formula & space group & method & result & lab value \\
\hline
MgCuP & Pnma & r²SCAN+rVV10 & theoretical least direct gap 1.07 eV & - \\
K2Pt & Fm-3m & HSE & theoretical least direct gap 2.37 eV & - \\
NaAlSe2 & I4/mcm & r²SCAN & net moment 0.00 μB per atom & - \\
NbIrSi & Pnma & r²SCAN & volume 14.8 Å³ per atom & volume = 14.76 Å³/atom (diffraction) \\
RbSnIBr$_{2}$ & P4/mbm & r²SCAN+rVV10 & hole mass in the heaviest direction 0.19 mₑ; holes' distance to the next band at their edge 1.54 eV; electrons' least distance to the next band, among the states near their edge 0.50 eV; holes' least distance to the next band, among the states near their edge 1.42 eV; distance from the electrons' edge to the other spin's 0.00 eV; distance from the holes' edge to the other spin's 0.00 eV & - \\
Zr3Pt3Sb4 & I-43d & r²SCAN & net moment 0.00 μB per atom & - \\
Ca$_{2}$Mg$_{2}$Cd & I4/mmm & r²SCAN & volume 28.1 Å³ per atom & - \\
BaHgCl2F & I4/mmm & r²SCAN+rVV10 & net moment 0.00 μB per atom & - \\
SrSnN$_{2}$ & I$\bar{4}$2d & r²SCAN+rVV10 & energy of formation -0.57 eV per atom & - \\
CsLiBaH4 & I4mm & r²SCAN & energy of formation -0.47 eV per atom & - \\
LaCd$_{2}$SbO$_{6}$ & P4$_{2}$/n & r²SCAN & density 7.21 g/cm³; cohesive energy 4.64 eV/atom & - \\
AgC$_{4}$N$_{3}$ & P$\bar{1}$ & HSE & theoretical least direct gap 3.97 eV & - \\